DFT results

compound, space group, system, method, remark, net spin moment [μ_B/atom], experiment
Mn2RbAsSe, "I-4m2, No. 119", -, DFT-PBEsol, not the ground state, 1.7, -
Ni3Fe, R-3m, -, DFT-PBE, -, 1.1, Ni3Fe (Pm-3m): saturation moment per atom = 1.183 μB (magnetic induction)
VNbTi2O8, "C2/m, No. 12", -, DFT-PBEsol, -, 0.2, -
MgMn6Sn6, P6/mmm, +2% biaxial strain in the (0001) plane, DFT (r2SCAN), -, 1.3, -
ZrFe2BaO6, "P4/mmm, No. 123", -, DFT-PBEsol, -, 0.5, -
CrTiCN, Pmmm, +3% shear strain between [010] and [001], DFT (r2SCAN), -, 0.0, -
Sc2BiTiO6, "R3, No. 146", with the lattice vectors of TiBiFe2O6, DFT-PBE, -, 0.1, -
FeMn, "P4/nmm, No. 129", "(001) biaxial strain, ε = -1.5%", DFT-PBEsol, -, 1.5, -
FeMn2Te3, "R32, No. 155", "(0001) biaxial strain, ε = -1.5%", DFT (r2SCAN), -, 1.8, -
RuPtAgAl, P-43m, -, DFT-PBEsol, doubtful, 0.1, -
spinel nickel orthogermanate, -, magnetic moments reversed on every other (001) plane, PBE0, -, 0.0, -
Cu2NiCo, "Pmm2, No. 25", [001] axis strained uniaxially by +1.5%, DFT-PBE, -, 0.5, -
copper(II) diselenite, "C2/c, No. 15", "(010) biaxial strain, ε = -0.75%", r2SCAN+D3(BJ), not the ground state; doubtful, 0.1, -
chromous iodide, "P21, No. 4", "(010) biaxial strain, ε = +1.5%", hybrid DFT (HSE06), -, 0.0, -
CrMoO4, "Cmm2, No. 35", -, DFT (r2SCAN), -, 0.0, -
CoFe, Cmmm, +0.75% uniaxial strain along [001], DFT (LDA), -, 2.2, unstrained Fe0.5Co0.5 (Pm-3m): saturation moment per atom = 2.42 μB (magnetization)
CoRu3, "Imm2, No. 44", -, PBE+rVV10L, -, 0.2, -
Sn3CrKO8, "Cm, No. 8", -, PBE+U, -, 0.2, -
Bi2In2Pd3Co3, "Pmm2, No. 25", "(010) biaxial strain, ε = +1%", DFT-PBEsol, -, 0.3, -
calcite-type FeBO3, R-3c, -, DFT-PBE, not the ground state, 1.0, -
Co2IrRu, "C2/m, No. 12", [010] axis strained uniaxially by +1.6%, DFT (r2SCAN), -, 1.4, -
Fe3PtCo2, P4/mmm, -, DFT-PBEsol, -, 2.0, -
Ni12La2As7, "P-6, No. 174", -, DFT-PBE, -, 0.0, -
Cr2PBi, P-6m2, -, revPBE, -, 1.5, -
VFeNaO4, "Cmcm, No. 63", -, DFT (r2SCAN), -, 0.0, -
PtPdEuAs2, "P4/nmm, No. 129", "under biaxial strain of +3% in the (001) plane, other dimensions fixed", DFT-PBE, -, 1.4, -
tetragonal diiron arsenide, "P4/nmm, No. 129", -, DFT-PBEsol, -, 1.1, -
Co6La2Ba4O13, "Fmmm, No. 69", -, DFT (r2SCAN), -, 0.0, -
Zn4Fe4Y3, "I-43m, No. 217", -, DFT-PBE, -, 0.6, -
VSn2S3Se3, P3m1, "-3.6% uniaxial strain along [1-100], other dimensions held", DFT (LDA), -, 0.1, -
Cr4GdSi2, "P42/mnm, No. 136", -, PBE+U, -, 1.0, -
Bi2FeO4, "P4/ncc, No. 130", -, PBE+U, -, 0.0, -